Simulation summary

formula & symmetry & system & functional & result & observed \\
\hline
HfThSi$_{2}$O$_{8}$ & I$\bar{4}$m2 & substitutional P impurity at the O site (site 1 of 2), sublattice concentration 1/24 & DFT (PBEsol) & unit-cell edge length a 6.925 Å; c-axis lattice parameter 6.230 Å; mean dopant–nearest-neighbour distance 2.113 Å; per-atom volume change ΔV/V$_{0}$ 3.283 % & - \\
InCu3O2 & R-3m & N substituting for O, 1 in 8 & DFT (PBEsol) & unit-cell edge length a 5.723 Å; c-axis lattice parameter 9.662 Å; mean dopant–neighbour distance over the 3 closest atoms 1.816 Å; per-atom volume change ΔV/V$_{0}$ -1.406 % & - \\
intermetallic Al$_{2}$Cu & C2/m & - & DFT (PBEsol) & unit-cell edge length a 8.634 Å; cell length b 2.827 Å; c-axis lattice parameter 7.646 Å; ρ 4.527 g/cm³; mean nearest-neighbour (NN) spacing 2.623 Å; conventional-cell β 112.5 ° & Al2Cu (C16, I4/mcm): density = 4.357 g/cm³ \\
NbMoSe$_{4}$ (niobium molybdenum selenide) & Cm & - & PBE+D3(BJ) & unit-cell edge length a 12.46 Å; cell length b 3.355 Å; c-axis lattice parameter 5.816 Å; ρ 6.977 g/cm³; mean nearest-neighbour (NN) spacing 2.544 Å; conventional-cell β 98.96 ° & - \\
V3Al & Pm-3n & Ga substituting for Al, 25% Ga & DFT (PBEsol) & unit-cell edge length a 4.758 Å; mean dopant–neighbour distance over the 12 closest atoms 2.667 Å; per-atom volume change ΔV/V$_{0}$ -0.397 % & - \\
intermetallic RuCo$_{2}$PtAl$_{4}$ & Cmmm & biaxially strained by -1.5% in the (001) plane (tetragonal {100}) & DFT (PBEsol) & unit-cell edge length a 5.695 Å; cell length b 11.34 Å; c-axis lattice parameter 3.046 Å & - \\
ordered HfS$_{0.5}$Se$_{1.5}$ & P3m1 & substitutional Bi impurity at the S site, sublattice concentration 1/4 & r²SCAN+D3(BJ) & unit-cell edge length a 3.719 Å; c-axis lattice parameter 12.55 Å; mean dopant–neighbour distance over the 3 closest atoms 2.992 Å; per-atom volume change ΔV/V$_{0}$ 2.784 % & - \\
CN2Nb2W & P3m1 & oxygen replacing nitrogen (ON) (next to 6 Nb), 1 out of 8 & DFT (PBEsol) & unit-cell edge length a 2.922 Å; c-axis lattice parameter 8.578 Å; mean dopant–neighbour distance over the 6 closest atoms 2.236 Å; per-atom volume change ΔV/V$_{0}$ 0.110 % & - \\
willemite-II Si$_{3}$N$_{4}$ & I$\bar{4}$3d & substitutional O impurity at the N site, 6.25% O doping & DFT (PBE) & unit-cell edge length a 6.509 Å; mean dopant–neighbour distance over the 3 closest atoms 1.836 Å; per-atom volume change ΔV/V$_{0}$ 0.957 % & - \\
InGaNSb & R3m & - & DFT (PBEsol) & unit-cell edge length a 3.877 Å; c-axis lattice parameter 19.77 Å; ρ 6.200 g/cm³; mean nearest-neighbour (NN) spacing 2.181 Å; shortest interatomic distance 1.928 Å & - \\
Al$_{6}$As$_{5}$P & Cm & - & DFT (PBE) & unit-cell edge length a 6.972 Å; cell length b 12.08 Å; c-axis lattice parameter 6.972 Å; ρ 3.405 g/cm³; mean nearest-neighbour (NN) spacing 2.442 Å; conventional-cell β 109.5 ° & - \\
GeSi5C5Sn & R3 & In substituting for Si (site 2 of 3), 1 in 10 & r2SCAN meta-GGA & unit-cell edge length a 5.787 Å; c-axis lattice parameter 16.30 Å; mean dopant–neighbour distance over the 3 closest atoms 2.160 Å; per-atom volume change ΔV/V$_{0}$ 3.798 % & - \\
Ag2CdNI & P4/mmm & - & DFT (PBE) & unit-cell edge length a 4.825 Å; c-axis lattice parameter 4.386 Å; ρ 7.628 g/cm³; mean nearest-neighbour (NN) spacing 2.494 Å; avg. distance from Cd to its 2 NNs 2.193 Å & - \\
LaPd$_{2}$As$_{2}$ (lanthanum palladium arsenide) & I4/mmm & substitutional Ni impurity at the Pd site, sublattice concentration 1/10 & DFT (PBE) & unit-cell edge length a 4.337 Å; c-axis lattice parameter 10.46 Å; mean dopant–neighbour distance over the 4 closest atoms 2.416 Å; per-atom volume change ΔV/V$_{0}$ -1.149 % & - \\
Hf$_{2}$TiC$_{3}$ (hafnium titanium carbide) & P2/m & substitutional Sc impurity at the Hf site (site 2 of 3), 12.5% Sc doping & DFT (PBEsol) & unit-cell edge length a 5.528 Å; cell length b 3.193 Å; c-axis lattice parameter 7.815 Å; mean dopant–neighbour distance over the 6 closest atoms 2.320 Å; per-atom volume change ΔV/V$_{0}$ -0.070 % & - \\
tetragonal Cu$_{2}$CdGeSe$_{4}$ & - & - & r2SCAN meta-GGA & unit-cell edge length a 5.777 Å; c-axis lattice parameter 11.08 Å & a = 5.75 Å \\
tetragonal spinel LiZnNbO$_{4}$ & - & substitutional W impurity at the Nb site, sublattice concentration 1/4 & DFT (PBEsol) & unit-cell edge length a 6.053 Å; c-axis lattice parameter 8.387 Å; mean dopant–neighbour distance over the 6 closest atoms 1.962 Å; per-atom volume change ΔV/V$_{0}$ 0.128 % & - \\
Bi$_{3}$InS$_{3}$Se$_{3}$ & Cm & substitutional Cl impurity at the Se site (next to 6 Bi), sublattice concentration 1/9 & PBE+D3(BJ) & unit-cell edge length a 7.072 Å; cell length b 4.009 Å; c-axis lattice parameter 18.63 Å; mean dopant–neighbour distance over the 6 closest atoms 3.143 Å; per-atom volume change ΔV/V$_{0}$ 0.783 % & - \\
D022 ZrAl$_{3}$ & - & - & DFT (PBE) & unit-cell edge length a 3.960 Å; c-axis lattice parameter 9.023 Å & - \\
Ba$_{2}$LiOsO$_{6}$ (barium lithium osmium oxide) & Fm$\bar{3}$m & substitutional Sr impurity at the Ba site, 12.5% Sr doping & DFT (PBE) & unit-cell edge length a 8.149 Å; mean dopant–neighbour distance over the 12 closest atoms 2.845 Å; per-atom volume change ΔV/V$_{0}$ -1.199 % & - \\
In$_{3}$P$_{2}$As & P3m1 & - & r2SCAN meta-GGA & unit-cell edge length a 4.223 Å; c-axis lattice parameter 10.35 Å; ρ 5.003 g/cm³; mean nearest-neighbour (NN) spacing 2.570 Å; shortest interatomic distance 2.557 Å & - \\
chalcopyrite CuBS$_{2}$ & - & - & DFT (PBEsol) & unit-cell edge length a 4.956 Å; c-axis lattice parameter 9.017 Å; ρ 4.153 g/cm³; mean nearest-neighbour (NN) spacing 2.017 Å; shortest interatomic distance 1.940 Å & a = 5.044, c = 8.947 Å (powder X-ray diffraction) \\
NaCl-type SnSe & - & - & DFT (PBEsol) & unit-cell edge length a 5.931 Å; ρ 6.295 g/cm³; mean nearest-neighbour (NN) spacing 2.965 Å; avg. distance from Sn to its 6 NNs 2.965 Å & a = 6.02 Å (halite, 298 K); SnSe (Pnma): density = 6.13 g/cm³ \\
ordered NbWS$_{0.5}$Se$_{3.5}$ & Pm & substitutional Sb impurity at the Se site (site 7 of 7), 7.14% Sb doping & r²SCAN+D3(BJ) & unit-cell edge length a 5.751 Å; cell length b 3.323 Å; c-axis lattice parameter 13.23 Å; mean dopant–neighbour distance over the 3 closest atoms 2.903 Å; per-atom volume change ΔV/V$_{0}$ 0.604 % & - \\
Ag$_{3}$O$_{4}$ (silver oxide) & P2$_{1}$/c & substitutional Au impurity at the Ag site (site 2 of 2), 8.33% Au doping & DFT (PBEsol) & unit-cell edge length a 3.652 Å; cell length b 9.134 Å; c-axis lattice parameter 5.643 Å; mean dopant–neighbour distance over the 4 closest atoms 1.995 Å; per-atom volume change ΔV/V$_{0}$ 0.528 % & - \\
NaLiAu2I2Br4 & P1 & Se substituting for I (next to 2 Au and 1 Li), 16.7% Se & r2SCAN meta-GGA & unit-cell edge length a 6.893 Å; cell length b 7.381 Å; c-axis lattice parameter 7.477 Å; mean dopant–neighbour distance over the 3 closest atoms 2.671 Å; per-atom volume change ΔV/V$_{0}$ -2.373 % & - \\
Cu3BiS3 & P212121 & - & DFT (PBE) & unit-cell edge length a 6.899 Å; cell length b 7.747 Å; c-axis lattice parameter 10.43 Å & a = 6.716, b = 7.723, c = 10.395 Å (diffraction, on the paper's own axes) \\
Nb2C & P-3m1 & - & DFT (PBE) & unit-cell edge length a 3.135 Å; c-axis lattice parameter 4.986 Å & a = 3.122, c = 4.964 Å (Mo2C type) \\
GdNiSi (gadolinium nickel silicide) & P4/nmm & - & DFT (PBEsol) & unit-cell edge length a 4.022 Å; c-axis lattice parameter 6.478 Å; ρ 7.733 g/cm³; mean nearest-neighbour (NN) spacing 2.533 Å; shortest interatomic distance 2.349 Å & - \\
WMoTe4 & P-6m2 & Bi substituting for W, under -1.6% of biaxial strain in the (0001) plane, 1 in 4 & rev-vdW-DF2 & unit-cell edge length a 3.478 Å; c-axis lattice parameter 14.96 Å; mean dopant–neighbour distance over the 6 closest atoms 3.069 Å; per-atom volume change ΔV/V$_{0}$ 5.311 % & - \\
Ti$_{3}$CN$_{2}$ & Immm & - & DFT (PBEsol) & unit-cell edge length a 2.994 Å; cell length b 4.227 Å; c-axis lattice parameter 8.993 Å; ρ 5.358 g/cm³; mean nearest-neighbour (NN) spacing 2.111 Å; shortest interatomic distance 2.108 Å & - \\
ordered Ta$_{0.5}$Nb$_{0.5}$ & P2$_{1}$/m & - & DFT (PBEsol) & unit-cell edge length a 2.835 Å; cell length b 4.618 Å; c-axis lattice parameter 5.451 Å; ρ 12.95 g/cm³; mean nearest-neighbour (NN) spacing 2.817 Å; conventional-cell β 100.1 ° & - \\